First-principles data

Q: What does AM05 give for InTaO4 (indium tantalate) [#63] ((001)-plane biaxial strain: -0.8%)?
A: The electron effective mass m* is 0.61 m_e.

Experiment gives La3Rh4Ge4 (Immm) a = 4.175, b = 4.241, c = 25.234 Å (X-ray diffraction, on the paper's own axes). Experiment gives unstrained La3Rh4Ge4 (U3Ni4Si4 type, Immm) a density of 8.32 g/cm³.
Q: What does r²SCAN give for La3Rh4Ge4 [#71] ((001)-plane biaxial strain: -3%)?
A: The unit-cell edge length a is 4.067 Å, the cell length b is 4.118 Å, the lattice constant c is 26.14 Å, the calculated density is 8.489 g/cm3, the nearest-neighbor distance averaged over all atoms is 2.639 Å and the shortest bond length from Ge to its first coordination sphere is 2.436 Å.

Task: estimate the HSE06+D3 result for Zr2TiS4Se2 [P3m1] (+3% uniaxial strain along [11-20]).
Answer: computed VBM–CBM gap 0.7 eV

Task: estimate the r²SCAN result for La3SnN2 [#139].
Answer: mean atomic volume 25 Å3/atom

Task: estimate the PBEsol result for Pb2Zn3Se3Te2 [R3m] (at 1 GPa).
Answer: computed VBM–CBM gap 0.4 eV

Q: What does r²SCAN give for Hf4AuZnC2 [#187]?
A: The unit-cell edge length a is 3.267 Å, the lattice constant c is 14.07 Å, the calculated density is 12.78 g/cm3 and the nearest-neighbor distance averaged over all atoms is 2.436 Å.

Q: What does r²SCAN give for Cd3Zn3S4Se2 [#12]?
A: The mean atomic volume is 20 Å3/atom.

Task: estimate the optB88-vdW result for InGa2BP4 [#160].
Answer: mean atomic volume 20 Å3/atom

Q: What does SevenNet-l3i5 (machine-learned potential) give for Ba2Mg6PbSi2 [#8]?
A: The enthalpy of formation is -0.2 eV per atom.

Task: estimate the r²SCAN+rVV10 result for In3NbP2Cl2 [Fmm2].
Answer: mean atomic volume 24 Å3/atom

Task: estimate the PBEsol result for TaAs (tantalum arsenide) [#62].
Answer: mean atomic volume 17 Å3/atom

Q: What does PBEsol+SOC give for TaTiCo4Al2 [#123]?
A: The electronic density of states near the Fermi level (within about 0.2 eV) is 0.572 states/eV per atom, the highest spin moment of any atom is 0.762 Bohr magnetons and the maximum absolute site-resolved orbital moment m_orb is 0.029 Bohr magnetons.

Q: What does PBEsol give for Hf4VMoN4 [Cm]?
A: The mean atomic volume is 12 Å3/atom.

Q: What does SevenNet-l3i5 (machine-learned potential) give for NaBe4As3 [#166]?
A: The bulk elastic modulus is 64 GPa.

Q: What does LDA give for H5NCl2 [#44] (remark: doubtful: it includes the strain energy of another functional's geometry)?
A: The enthalpy of formation is -0.8 eV per atom.

Q: What does LDA give for SrWF6 [Fm-3m] (started as Fm-3m)?
A: The computed VBM–CBM gap is 0.0 eV.

Task: estimate the MS-PBEl result for Co11Si5 [#221].
Answer: computed VBM–CBM gap 0.0 eV

Q: What does r²SCAN+D3(BJ) give for Sb2AsSe2 [C2/m]?
A: The unit-cell edge length a is 11.11 Å, the cell length b is 4.031 Å, the lattice constant c is 12.94 Å, the calculated density is 5.988 g/cm3, the nearest-neighbor distance averaged over all atoms is 2.569 Å and the cell angle beta (conventional cell) is 114.2 deg.

Task: estimate the HSE06 result for ScTiTaO6 [P-31c].
Answer: computed VBM–CBM gap 4.6 eV

Q: What does PBEsol+DMFT give for LuCoGaO4 [#8] (at 12 GPa)?
A: The largest screened d-shell local moment in the paramagnetic phase is 2.846 Bohr magnetons and the largest instantaneous d-electron local moment is 2.874 Bohr magnetons.

Task: estimate the LAK result for PbSiN2 [#122].
Answer: enthalpy of formation -0.4 eV per atom

Task: estimate the PBEsol result for TaCr4Al3 [P4/mmm].
Answer: C13 94.68 GPa, C33 227.0 GPa, C44 116.6 GPa, highest spin moment of any atom 2.526 Bohr magnetons, ν_H 0.235 and longitudinal wave speed c_L in a polycrystal 6.279 km/s

Task: estimate the PBEsol result for Co2Au3In2Bi [#25] (at 8 GPa).
Answer: magnetic moment per atom 0.3 μ_B/atom

Q: What does HSE06 give for HfZr4Zn5 [#123]?
A: The mean atomic volume is 18 Å3/atom.